First-principles data

Formula  Symmetry  System  Theory  Remark  Volume per atom [Å^3/atom]  experiment
WMo2Si6  C222  +2% biaxial strain in the (010) plane  r²SCAN  -  13.7  -
rhombohedral RuCo2Ni2Si10  R3m  (0001) in-plane biaxial strain of +3.6%  PET-OMat-S (machine-learned potential)  -  14.0  -
hexagonal tungsten mononitride  P6_3mc  (0001) in-plane biaxial strain of +3%  GGA-PBEsol  -  12.0  unstrained WN (P-6m2): volume = 10.23 Å³/atom (diffraction)
IrSn2  Fm-3m  -  r²SCAN  -  21.5  volume = 21.22 Å³/atom (diffraction)
tetragonal ordered HgS0.5Te0.5  P4/nmm  pressurized to 3 GPa  PET-MAD-S 1.6 (machine-learned potential)  -  24.1  -
tetragonal CoNi4Si10  I4/mmm  (001) in-plane biaxial strain of -2%  PET-OMat-S (machine-learned potential)  -  13.0  -
Si2CGe  P3m1  -  CHGNet 0.3.0 (machine-learned potential)  doubtful: it relaxed to a cell whose proportions differ from the given one's by over 8%  14.5  -
Ba2ZrTiO6  P4/mmm  +1% biaxial strain in the (100) plane  PET-OMat-S+D3(BJ) (machine-learned potential)  -  14.1  -
monoclinic ordered As2S1.5Te1.5  C2/m  -  PBE+D3(BJ)  -  24.0  -
orthorhombic YScNi2Ga10  Pmmm  -  optB88-vdW  -  17.5  -
orthorhombic MnFePtNi  Pmmm  -  MACE-MPA-0 (machine-learned potential)  -  13.1  -
hexagonal V2WMoS8  P-6m2  (0001) in-plane biaxial strain of +1.5%  rev-vdW-DF2  -  17.9  -
forsterite (dimagnesium silicate)  Pnma  +0.75% [100] uniaxial strain  PET-MAD-S 1.6 (machine-learned potential)  -  10.4  unstrained Mg2SiO4 (Pnma): volume = 10.37 Å³/atom (298 K, diffraction)
L11 CoPt  R-3m  spin polarisation off  GGA-PBEsol  -  12.7  CoPt (P4/mmm): volume = 13.34 Å³/atom (diffraction)
tetragonal ZrNbN2  P4/mmm  (001) in-plane biaxial strain of +1.2%  PW91  -  11.7  -
tetragonal NbSiAs  P4/nmm  -  PET-OMAD-S (machine-learned potential)  -  15.9  volume = 16.04 Å³/atom (diffraction)
rhombohedral Cs2Zn3ZrF12  R-3m  -  SevenNet-l3i5 (machine-learned potential)  -  17.8  -
orthorhombic KBiHf2O6  Pmm2  -1.5% [100] uniaxial strain  GGA-PBEsol  -  13.8  -
tetragonal HfSn3Se8  I-42m  (001) in-plane biaxial strain of -0.75%  GGA-PBEsol  -  24.8  -
monoclinic In3Cu5O4  C2  -  GGA-PBEsol  -  15.7  -
trigonal ordered Hf0.5Zr0.5N  P3m1  pressurized to 3 GPa  GGA-PBEsol  -  11.4  -
Na2MgSn  P63/mmc  -1% uniaxial strain along [0001]  GGA-PBEsol  -  26.9  unstrained Na2MgSn (P63/mmc): volume = 27.85 Å³/atom (293 K, diffraction)
tetragonal TaWRh3Co3  P-4m2  -  GGA-PBE  -  13.3  -
monoclinic ordered Sn0.25Ge0.75O2  C2/m  -  PET-OMat-S+D3(BJ) (machine-learned potential)  -  10.3  -
rhombohedral Tl3AsS3  R3m  (11-20) in-plane biaxial strain of -2%  GGA-PBEsol  -  25.4  unstrained Tl3AsS3 (R3m): volume = 26.41 Å³/atom (diffraction)
trigonal ordered Ge0.125Si0.875C  P3m1  -  DFT-LDA  -  10.4  -
NiAgCu  P3m1  -  EAM (force field)  -  13.8  -
orthorhombic ordered W0.5Mo0.5  Pmmm  (100) in-plane biaxial strain of -1.5%  MACE-MPA-0 (machine-learned potential)  -  15.6  -
Ga5N2P2As  Cm  -  GGA-PBE  -  17.2  -
orthorhombic BaFe2P2I2  Immm  ferromagnetic configuration  GGA-PBEsol  -  25.8  -
tetragonal Mg2PdZn  P4/mmm  -  GGA-PBEsol  -  16.3  -
hexagonal AgSb  P6_3/mmc  -  PET-OMat-S (machine-learned potential)  -  24.5  -